First-principles data

Compound; Symmetry; System; Functional; Remark; Result; measured
Hf3C2N; Immm, #71; -; DFT (LDA); doubtful: it includes the strain energy of another functional's geometry; energy of mixing from HfN and HfC in the Fm-3m structure -59.88 meV/atom; -
corundum-type gallium(III) oxide(0001) surface; -; thickness t = 11.2 Å; HSE06@PBE; -; calculated band gap 4.55 eV; bulk Ga2O3 (α, corundum, R-3c): band gap 5.1 eV
PbCdSSe; P3m1, #156; -; PET-MAD-S 1.6 (machine-learned potential); -; lowest optical phonon at the zone centre (negative if imaginary) 41.90 cm⁻¹; -
AsNbS4; Cm, #8; nanosheet, 1L; DFT (LDA); doubtful; work function 6.03 eV; -
ordered Zn0.5Cd0.5S0.5Se0.5; Pm, #6; -; SevenNet-0 (machine-learned potential); -; volume 24.8 Å³/atom; -
ordered In0.75Al0.25N; Pm, #6; neutral In vacancy (V_In) (site 2 of 3), 32-atom simulation cell; DFT-PBE; -; "net spin moment of the cell 3.001 μB; largest spin moment on one atom 0.449 μB"; -
PtSTe(11-20) surface; P3m1, #156; thickness t = 5.8 Å; DFT-PBEsol; -; work function 5.13 eV; -
ordered In0.5Ga0.5As0.5Sb0.5(11-20) surface; P3m1, #156; thickness t = 8.6 Å; DFT-PBEsol; -; surface energy 0.32 J/m2; -
Ti3Ta5C4; P3m1, #156; Zr atom occupying a Ti lattice site (Zr_Ti) (site 3 of 3), x_Zr = 11.1%; DFT (r2SCAN); -; density of states within about 0.4 eV of the Fermi level 0.580 states/eV per atom; -
Sc4Ir7Si6; Im-3m, #229; -; AM05; -; density of states within about 0.4 eV of the Fermi level 0.446 states/eV per atom; -
rock salt potassium fluoride(0 0 1) surface; -; thickness t = 13.6 Å; DFT-PBEsol; -; calculated smallest direct gap 5.276 eV; bulk KF (rock-salt, Fm-3m): band gap 11.0 eV (approximate)
WHfSTe3; -; neutral W vacancy in a sheet, 36-atom cell, from the pure elements; DFT-PBEsol; -; formation energy 2.10 eV; -
KSbO2(0 0 1) surface; C2/c, #15; thickness t = 6.9 Å; DFT-PBEsol; -; "mean distance to the nearest neighbour 2.145 Å; distance between the film's outermost nuclei 5.161 Å; shortest distance between two atoms 1.897 Å"; -
Bi3SbTe6; Pm; sheet, 2 layers; PBE+D3(BJ); -; cleavage energy 0.46 J/m2; -
rhombohedral graphite (carbon); R-3m, #166; neutral single vacancy (V_C), -0.75% biaxial strain in the (0001) plane, 32-atom supercell; vdW-DF-cx; doubtful: the moment doesn't fit the electron count, so bands are partly filled on this k-mesh; "net spin moment of the cell 0.523 μB; largest spin moment on one atom 0.150 μB"; -
niobium phosphide(11-20) surface; P-6m2, #187; thickness t = 6.7 Å; DFT (LDA); doubtful: it includes the strain energy of another functional's geometry; surface energy 2.63 J/m2; -
MgGeN2; P3m1; (11-20) surface, 9.6 Å film; DFT-PBEsol; -; surface energy 1.18 J/m2; -
ordered SbTe0.5Se0.5; P3m1, #156; neutral Sb vacancy (V_Sb) (site 1 of 6), 36-site supercell, all Δμ = 0 relative to the elemental phases; MACE-MPA-0+D3(BJ) (machine-learned potential); -; formation energy 0.82 eV; -
ZnCuAl4O8; F-43m, #216; -; DFT-PBEsol; -; magnetic moment 0.07 μB/atom; -
epsilon-InSe; P-6m2; under +1.5% of biaxial strain in the (0001) plane; PBE+D3(BJ); -; "lattice constant a 4.085 Å; lattice constant c 16.36 Å"; unstrained InSe (P-6m2): a = 4.005, c = 16.64 Å (X-ray diffraction)
Ga3P2As; Imm2, #44; -; DFT-PBEsol; -; "lattice constant a 3.898 Å; lattice constant b 11.69 Å; lattice constant c 5.505 Å; density 4.584 g/cm³; mean distance to the nearest neighbour 2.367 Å; shortest distance between two atoms 2.354 Å"; -
Sb3GaSe4Te2; Cm, #8; nanosheet, 2-layer slab; DFT (LDA); doubtful; ionization potential 4.84 eV; -
TaNbN2; P-6m2; neutral N vacancy (next to 6 Ta), 32-atom cell, from the pure elements; PET-OMAD-S (machine-learned potential); -; formation energy 4.28 eV; -
LuScTa2O8; Cm, #8; -; DFT (r2SCAN); -; electron effective mass 1.00 m_e; -